- V<sub>3</sub>Ta<sub>2</sub>Al intermetallic [P4/mmm]: PET-OMat-S (machine-learned potential) isotropic shear modulus μ (Hill approximation) 57.09 GPa, E<sub>Hill</sub> 153.1 GPa, stiffness matrix element C11 224.7 GPa, stiffness matrix element C12 144.6 GPa, stiffness matrix element C13 115.5 GPa, stiffness matrix element C33 245.4 GPa
- ordered Sc<sub>3</sub>Zr<sub>0.5</sub>Ti<sub>0.5</sub>O [Cm]: MACE-MPA-0 (machine-learned potential) isotropic shear modulus μ (Hill approximation) 49.35 GPa, E<sub>Hill</sub> 125.6 GPa, Poisson's ratio (Hill) 0.272, polycrystalline longitudinal elastic wave velocity v<sub>l</sub> 6.327 km/s, speed of sound (shear waves, polycrystal) 3.539 km/s, θ<sub>D</sub> from the mean sound velocity 442.8 K
- CuNbO3 [C2/m]: DFT-r2SCAN isotropic shear modulus μ (Hill approximation) 27.02 GPa, E<sub>Hill</sub> 69.73 GPa, Poisson's ratio (Hill) 0.291, polycrystalline longitudinal elastic wave velocity v<sub>l</sub> 4.301 km/s, speed of sound (shear waves, polycrystal) 2.337 km/s
- NbRuCoGa intermetallic [F-43m], lattice parameters set to NbRuCoAl values: PET-OMat-S (machine-learned potential) isotropic shear modulus μ (Hill approximation) 61.06 GPa, E<sub>Hill</sub> 166.5 GPa, stiffness matrix element C11 243.6 GPa, stiffness matrix element C12 181.9 GPa, stiffness matrix element C44 96.25 GPa, Poisson's ratio (Hill) 0.363
- CaCuAl<sub>4</sub>Ge<sub>2</sub> (calcium copper aluminum germanide) [R-3m]: PET-OMat-S (machine-learned potential) isotropic shear modulus μ (Hill approximation) 39.36 GPa, E<sub>Hill</sub> 98.16 GPa, stiffness matrix element C11 126.7 GPa, stiffness matrix element C12 42.72 GPa, stiffness matrix element C13 34.20 GPa, stiffness matrix element C33 108.9 GPa
- CdHg3STe3 [Amm2]: PET-OMat-S (machine-learned potential) isotropic shear modulus μ (Hill approximation) 12.66 GPa, E<sub>Hill</sub> 33.99 GPa, Poisson's ratio (Hill) 0.342, polycrystalline longitudinal elastic wave velocity v<sub>l</sub> 2.778 km/s, speed of sound (shear waves, polycrystal) 1.360 km/s, θ<sub>D</sub> from the mean sound velocity 140.1 K
- SrLaZn<sub>2</sub>Si<sub>2</sub> (strontium lanthanum zinc silicide) [Pmma]: SevenNet-l3i5 (machine-learned potential) isotropic shear modulus μ (Hill approximation) 27.17 GPa, E<sub>Hill</sub> 70.67 GPa, Poisson's ratio (Hill) 0.301, polycrystalline longitudinal elastic wave velocity v<sub>l</sub> 4.394 km/s, speed of sound (shear waves, polycrystal) 2.346 km/s, θ<sub>D</sub> from the mean sound velocity 273.6 K
- Cs<sub>2</sub>Ag<sub>2</sub>ZrSe<sub>4</sub> (cesium silver zirconium selenide) [C222]: DFT-PBEsol isotropic shear modulus μ (Hill approximation) 14.21 GPa, E<sub>Hill</sub> 35.77 GPa, Poisson's ratio (Hill) 0.258, polycrystalline longitudinal elastic wave velocity v<sub>l</sub> 2.849 km/s, speed of sound (shear waves, polycrystal) 1.627 km/s
- O<sub>3</sub>SbSr [C2/m]: DFT-r2SCAN isotropic shear modulus μ (Hill approximation) 48.99 GPa, E<sub>Hill</sub> 131.8 GPa, Poisson's ratio (Hill) 0.345, polycrystalline longitudinal elastic wave velocity v<sub>l</sub> 5.891 km/s, speed of sound (shear waves, polycrystal) 2.866 km/s
- OPt<sub>2</sub>Se [P4/mmm]: MACE-MPA-0 (machine-learned potential) isotropic shear modulus μ (Hill approximation) 14.41 GPa, E<sub>Hill</sub> 41.87 GPa, stiffness matrix element C11 160.2 GPa, stiffness matrix element C12 155.3 GPa, stiffness matrix element C13 111.6 GPa, stiffness matrix element C33 264.9 GPa
- La2AuHgSi2 [P-6m2]: SevenNet-0 (machine-learned potential) isotropic shear modulus μ (Hill approximation) 19.48 GPa, E<sub>Hill</sub> 53.65 GPa, stiffness matrix element C11 109.9 GPa, stiffness matrix element C12 75.57 GPa, stiffness matrix element C13 55.82 GPa, stiffness matrix element C33 80.52 GPa
- RuRh4Ni5 [P3m1]: PET-OMat-S (machine-learned potential) isotropic shear modulus μ (Hill approximation) 88.70 GPa, E<sub>Hill</sub> 234.7 GPa, stiffness matrix element C11 367.6 GPa, stiffness matrix element C12 161.8 GPa, stiffness matrix element C13 142.5 GPa, stiffness matrix element C33 361.8 GPa
- Br<sub>2</sub>LiO<sub>4</sub>Sb<sub>3</sub> [Amm2]: SevenNet-l3i5+D3(BJ) (machine-learned potential) isotropic shear modulus μ (Hill approximation) 25.82 GPa, E<sub>Hill</sub> 66.91 GPa, Poisson's ratio (Hill) 0.296, polycrystalline longitudinal elastic wave velocity v<sub>l</sub> 3.928 km/s, speed of sound (shear waves, polycrystal) 2.115 km/s, θ<sub>D</sub> from the mean sound velocity 272.6 K
- MnTaNb [P3m1], on the lattice of TiTaNb: MACE-MPA-0 (machine-learned potential) isotropic shear modulus μ (Hill approximation) 28.48 GPa, E<sub>Hill</sub> 71.52 GPa, stiffness matrix element C11 62.77 GPa, stiffness matrix element C12 19.30 GPa, stiffness matrix element C13 50.93 GPa, stiffness matrix element C33 151.0 GPa
- Pb<sub>3</sub>CdBi intermetallic [P2<sub>1</sub>/m], lattice parameters set to In<sub>3</sub>CdBi values: SevenNet-l3i5 (machine-learned potential) (remark: doubtful: it relaxed to a cell whose proportions differ from the given one's by over 8%) isotropic shear modulus μ (Hill approximation) 4.32 GPa, E<sub>Hill</sub> 12.61 GPa, Poisson's ratio (Hill) 0.460, polycrystalline longitudinal elastic wave velocity v<sub>l</sub> 2.293 km/s, speed of sound (shear waves, polycrystal) 0.628 km/s, θ<sub>D</sub> from the mean sound velocity 69.75 K
- C15 Mo<sub>2</sub>Zr: MACE-MPA-0 (machine-learned potential) isotropic shear modulus μ (Hill approximation) 62.04 GPa, E<sub>Hill</sub> 165.6 GPa, stiffness matrix element C11 228.2 GPa, stiffness matrix element C12 136.2 GPa, stiffness matrix element C44 75.79 GPa, Poisson's ratio (Hill) 0.335 [measured: shear modulus 66.1 GPa (longitudinal and transverse sound velocities)]